Q: What does HSE give for tetradymite (Bi2Te2S) (space group R-3m)?
A: The calculated direct band gap is 0.84 eV.
Experimentally, it has a band gap of 0.22 eV (polycrystal, from the Seebeck coefficient against temperature).

Q: What does HSE give for ZrCaTeO6 (space group P312)?
A: The calculated direct band gap is 4.75 eV.

Q: What does HSE give for MgBi2Te4 (space group R-3m)?
A: The calculated direct band gap is 1.36 eV and the calculated SOC-corrected band gap is 0.36 eV.

Q: What does PBE0 give for ZnHfO3 (space group R-3c)?
A: The calculated direct band gap is 5.97 eV, the theoretical density is 8.18 g cm⁻³ and the E_compound − E_competing phases is 80 meV per atom.

Q: What does HSE give for zinc molybdenum oxide (space group C2/m)?
A: The calculated direct band gap is 5.25 eV, the calculated SOC-corrected band gap is 5.14 eV, the theoretical density is 4.59 g cm⁻³ and the E_compound − E_competing phases is 22 meV per atom.
Experiment gives ZnMoO4 (P-1) a density of 4.34 g/cm³. Experiment gives ZnMoO4 (wolframite, P2/c) a band gap of 3.22 eV.

Q: What does HSE give for corundum-type Ta2Mg4O9?
A: The calculated direct band gap is 5.98 eV and the calculated SOC-corrected band gap is 5.92 eV.

Task: estimate the HSE result for Bi2Sr2O2Te3 (space group C2/m).
Answer: calculated direct band gap 1.64 eV

Task: estimate the HSE result for Mg2BaO3 (space group Immm).
Answer: calculated direct band gap 4.93 eV